DFT results

At the PBEsol+D3 level, wurtzite MgSe (P63mc) shows an atomic volume of 25.3 Å^3/atom.
According to PET-MAD-S 1.6 (machine-learned potential), ZnN4H8Br2 (C2/m) (-1% biaxial strain in the (001) plane) has an atomic volume of 10.3 Å^3/atom.
According to r²SCAN, BaAl2ZrO6 (P4/mmm) has an atomic volume of 10.5 Å^3/atom.
According to r²SCAN, rutile vanadium(IV) oxide (P4_2/mnm) (at a pressure of 10 GPa) has an atomic volume of 9.3 Å^3/atom. In the lab, VO2 (P42/mnm) at ambient pressure shows a volume of 9.77 Å³/atom (diffraction).
At the PET-OMAD-S+D3(BJ) (machine-learned potential) level, YSc3InN5 (Cm) (+2% (010) biaxial strain) shows an atomic volume of 12.1 Å^3/atom.
At the GGA-PBE level, zinc metaphosphate (ZnP2O6) (C2/c) shows an atomic volume of 12.0 Å^3/atom. As measured, ZnP2O6 (C2/c) has a volume of 11.31 Å³/atom (diffraction).
At the PET-OMat-S (machine-learned potential) level, MnGa2SiO6 (P-6m2) shows an atomic volume of 11.1 Å^3/atom.
According to PBE+D3(BJ), AgIn2Sn2 (I4mm) (-2.25% (001) biaxial strain) has an atomic volume of 24.5 Å^3/atom.
At the PET-MAD-S 1.6 (machine-learned potential) level, 14H-carborundum (-2.4% (0001) biaxial strain) shows an atomic volume of 9.9 Å^3/atom. In the lab, unstrained SiC (P3m1) shows a volume of 10.35 Å³/atom (diffraction).
At the GGA-PBEsol level, ordered In1.5Al0.5O3 (R3) (+1% (11-20) biaxial strain) shows an atomic volume of 11.7 Å^3/atom.
According to MACE-MPA-0 (machine-learned potential), Mn2Co3Ni3 (P-4m2) (uniaxial [001] strain of +2%) has an atomic volume of 11.5 Å^3/atom.
At the GFN1-xTB (tight binding) level, ordered TiS1.25Se0.75 (P3m1) (P3m1 ordered phase, 15% dissimilar pairs) (remark: doubtful: it relaxed to a cell whose proportions differ from the given one's by over 8%) shows an atomic volume of 17.9 Å^3/atom.